Simulation summary

Q: What does DFT-PBEsol give for orthorhombic PtSi (Pnma)?
A: The a is 5.567 Å, the unit cell dimension b is 3.605 Å, the lattice constant c is 5.918 Å, the density is 12.48 g/cc, the mean distance to the closest neighbouring atom is 2.419 Å and the separation of the closest pair of atoms is 2.419 Å.
In the lab, it shows a = 5.577, b = 3.587, c = 5.916 Å (diffraction, on the paper's own axes) and a density of 12.394 g/cm³ (MnP type, X-ray density).

Task: estimate the DFT-PBEsol result for Mg3Zn3S5Se (P3m1).
Answer: a 3.918 Å and lattice constant c 19.30 Å

Task: estimate the DFT-PBEsol result for Al2PSb (P-4m2).
Answer: a 4.104 Å and lattice constant c 5.817 Å

Q: What does DFT-PBE give for a Se-for-N substitution (Se(N)) (site 2 of 4) in HfTi4CN4 (#160) (with 8.33% selenium)?
A: The a is 3.126 Å, the lattice constant c is 38.02 Å, the avg. dopant–NN distance (6 neighbors) is 2.478 Å and the per-atom volume change ΔV/V0 is 5.409 %.

Task: estimate the DFT-PBEsol result for a Sc-for-Gd substitution (Sc(Gd)) in Y5Gd (#38) (with 16.7% scandium).
Answer: a 5.590 Å, unit cell dimension b 3.582 Å, lattice constant c 18.60 Å, avg. dopant–NN distance (12 neighbors) 3.495 Å and per-atom volume change ΔV/V0 -0.630 %

Q: What does DFT-PBEsol give for HfNb2CN2 (P-3m1)?
A: The a is 3.142 Å and the lattice constant c is 7.698 Å.

Task: estimate the DFT-PBEsol result for a Sr-for-La substitution (Sr(La)) in Pt5La (#191) (substitution level 1/6).
Answer: a 5.378 Å, lattice constant c 4.365 Å, avg. dopant–NN distance (18 neighbors) 3.353 Å and per-atom volume change ΔV/V0 0.026 %

Task: estimate the DFT (r2SCAN) result for ordered Hf0.5Ti0.5Ge0.5Si1.5 (#5).
Answer: a 4.963 Å, unit cell dimension b 8.508 Å, lattice constant c 5.044 Å and cell angle beta (conventional cell) 119.4 degrees

Q: What does DFT (LDA) give for a Sb-for-S substitution (Sb(S)) (site 3 of 8) in ordered Hg0.5Zn0.5S (#156) (with 4.17% antimony)?
A: The a is 3.925 Å, the lattice constant c is 26.22 Å, the avg. dopant–NN distance (4 neighbors) is 2.567 Å and the per-atom volume change ΔV/V0 is 1.282 %.

Q: What does DFT (LDA) give for InSc2N3 (#12)?
A: The a is 10.54 Å, the unit cell dimension b is 3.185 Å, the lattice constant c is 9.040 Å, the density is 5.997 g/cc, the mean distance to the closest neighbouring atom is 2.204 Å and the cell angle beta (conventional cell) is 115.7 degrees.

Task: estimate the DFT-PBEsol result for orthorhombic Ta3N5.
Answer: a 3.881 Å, unit cell dimension b 10.21 Å, lattice constant c 10.23 Å, density 10.03 g/cc, mean distance to the closest neighbouring atom 1.995 Å and separation of the closest pair of atoms 1.950 Å
In the lab, Ta3N5 (Cmcm) shows a = 3.886, b = 10.212, c = 10.262 Å (diffraction, on the paper's own axes) and a density of 9.85 g/cm³.

Task: estimate the DFT (r2SCAN) result for ThRhAl (P31m).
Answer: a 7.163 Å and lattice constant c 4.157 Å